First-principles data

Mg2TiO4 (space group P4122) (-4.5% biaxial strain in the (001) plane, other dimensions held) was studied in PET-OMat-S (machine-learned potential), where its strain energy equals 49.23 meV/atom and its average in-plane stress (tensile positive) equals -17.37 GPa. Within HSE, a sheet of In2TeSe (-2% uniaxial strain in its plane, at right angles to a shortest lattice vector) is found to have a calculated VBM–CBM gap of 1.82 eV. Within PBE+D3(BJ), AlBNP (space group P-6m2) (+2% uniaxial strain along [11-20]) is found to have a strain energy of 6.519 meV/atom and a σ_uniaxial (tensile > 0) of 7.467 GPa. Within mBJ, Na2AgCuO4 (space group Amm2) is found to have a calculated VBM–CBM gap of 1.92 eV. Al2AsP (space group R3m, #160) (+1.5% isotropic strain within the (11-20) plane) was studied in GFN1-xTB (tight binding), where its strain energy equals 3.957 meV/atom and its average in-plane stress (tensile positive) equals 1.934 GPa. tetragonal perovskite lead titanate (-0.8% isotropic strain within the (110) plane) was studied in GGA-PBEsol (remark: doubtful), where its c-axis length equals 4.224 Å. Experimentally, unstrained PbTiO3 (tetragonal perovskite, P4mm) has a = 3.904, c = 4.152 Å (300 K). hafnium ditelluride (space group P-3m1, #164) was studied in LDA, where its density of states within about 0.2 eV of the Fermi energy equals 0.309 states/eV per atom and its average vF equals 5.480 10⁵ m/s. ZnPbO2 (space group P4mm) (-0.8% uniaxial strain along [110]) was studied in rev-vdW-DF2, where its average transverse strain equals 0.407 %. MgZn (space group P-6m2, #187) (+1.5% isotropic strain within the (0001) plane) was studied in r²SCAN, where its average volume per atom equals 18.4 A^3/atom. Within r²SCAN, CsCl-type sodium chloride is found to have a directional harmonic mean hole mass ⟨1/mh*⟩⁻¹ of 1.235 mₑ. Ta2NbWO8 (space group P2/m, #10) was studied in GGA-PBE, where its density equals 8.966 g cm⁻³ and its mean distance to the closest neighbouring atom equals 2.021 Å. Within LDA, TiCrAlC (space group P6_3mc, #186) is found to have a density of states within about 0.4 eV of the Fermi energy of 0.543 states/eV per atom. Within GGA-PBE, MoRu2IrO8 (space group Imm2) (at 10 GPa) is found to have a density of states within about 0.4 eV of the Fermi energy of 0.437 states/eV per atom. Within MACE-MPA-0+D3(BJ) (machine-learned potential), Ga5AlAs6 (space group Cm) (+0.75% biaxial strain in the (001) plane) is found to have a strain energy of 1.258 meV/atom and an average in-plane stress (tensile positive) of 1.161 GPa. Cd4S3Se (space group P3m1, #156) was studied in PET-MAD-S 1.6 (machine-learned potential), where its elastic modulus C44 equals 12.72 GPa, its Poisson's ratio (Voigt–Reuss–Hill average) equals 0.380, its polycrystalline longitudinal sound velocity equals 3.951 km s⁻¹, its isotropic aggregate VS equals 1.741 km s⁻¹ and its ΘD (elastic) equals 197.1 K. Within GGA-PBE, HfZrTi2O8 (space group Pm) (remark: doubtful: it includes the strain energy of another functional's geometry) is found to have an E_f of -3.21 eV/atom. A sheet of SnSSe (+1.5% biaxial strain in its plane) was studied in GGA-PBE, where its mean distance to the closest neighbouring atom equals 2.674 Å, its height difference Δz between the highest and lowest atoms equals 3.036 Å, its shortest Sn–neighbor distance in the first coordination shell equals 2.644 Å and its maximum first-shell Sn–neighbour separation r_max equals 2.733 Å. Within SevenNet-0 (machine-learned potential), W3MoO12 (space group P4mm) is found to have an average volume per atom of 14.5 A^3/atom. Within MACE-MPA-0 (machine-learned potential), Sn4S5Se3 (space group Cm, #8) is found to have a B0 of 35 GPa. Within GGA-PBE, LaY2LuO6 (space group P3m1, #156) is found to have an E_f of -3.50 eV/atom. Ti3TaAl8 (space group Imm2, #44) (+2% isotropic strain within the (010) plane) was studied in PET-OMat-S (machine-learned potential), where its average volume per atom equals 16.4 A^3/atom. In6P3As2Sb (space group P-4m2, #115) (under +4.5% shear between [100] and [001]) was studied in GFN1-xTB (tight binding), where its strain energy equals -0.231 meV/atom and its shearing stress (τ) equals 0.672 GPa. Within GFN1-xTB (tight binding), Ti3SiO8 (space group Cmmm, #65) (under +2.4% shear between [010] and [100]) is found to have a calculated VBM–CBM gap of 1.45 eV. Zn5S3Te2 (space group R3m, #160) (uniaxially strained by -2% along [11-20]) was studied in Stillinger-Weber (force field), where its average volume per atom equals 23.2 A^3/atom.